Simulation summary

crystal	space group	case	method	remark	result	experiment
ordered Zr₀.₂₅Ti₀.₇₅N	Cmmm	gap: HSE06	PBEsol, with independent particles	-	thickness for OD 3 at 193 nm 55 nm; film refractive index at 193 nm 2.38; film k at 193 nm 1.89	-
α-Fe₆Ga₅	-	-	DFT (r2SCAN)	-	B_0 136 GPa	-
CaMgF₄	P2₁/c	-	r2SCAN, of the electrons alone, at long wavelengths	-	refractive index anisotropy (Δn) 0.016; refractive index 1.439	-
Mn5ZnGa4	P4/mmm	-	DFT (r2SCAN)	-	volumetric mass density 7.30 g/cc; signed distance to the hull of all other phases (positive above) 11 meV per atom; cohesive energy (E_coh) 3.10 eV/atom; D(E_F) 0.47 per eV per atom	-
PtAg₃	Pm3̄m	-	Eliashberg theory (on r2SCAN's linear response, with PBEsol's spin-orbit correction)	-	electronic heat capacity coefficient calculated with r2SCAN, after any correction for spin-orbit interaction 3.34 mJ/(mol K²); superconducting transition temperature from anisotropic Eliashberg theory in r2SCAN, including any correction for spin-orbit coupling 0.0 K; r2SCAN e-ph coupling parameter λ (incl. SOC correction, if any) 0.12; T_c (iso. Eliashberg, r2SCAN, incl. any SOC correction) 0.0 K; product λ⟨ω²⟩ of EPC constant and mean square phonon frequency 23.4 meV²; logarithmic moment ω_log of the Eliashberg spectral function at the r2SCAN level, after any spin-orbit correction 11.4 meV	-
ZnGaON	Pca21	-	hybrid DFT (HSE06)	-	magnetic moment per atom 0.00 Bohr magnetons per atom	-
Ti₇TaN₈	Fm3̄m	-	DFT (r2SCAN)	-	magnetic moment per atom 0.00 Bohr magnetons per atom	-
KTa₃S₆	P6̄2m	-	r2SCAN, from the optical spectrum	-	Drude plasma energy ħω_p 2.49 eV	-
ScSbTe3	Pnma	(102) surface	r2SCAN+rVV10	may be polar	surface energy 0.31 J/m^2	-
Ba₆AgO₂	C2/m	-	hybrid DFT (HSE06)	-	theoretical bandgap 0.00 eV	-
Cd₃Ru₂O₉	P1̄	-	hybrid DFT (HSE06)	-	theoretical direct gap E_g^dir 1.65 eV; theoretical SOC-corrected band gap 1.62 eV	-
scheelite-type calcium molybdate	-	-	r2SCANh	-	volume per atom 12.9 Å³/atom	volume = 12.98 Å³/atom (diffraction)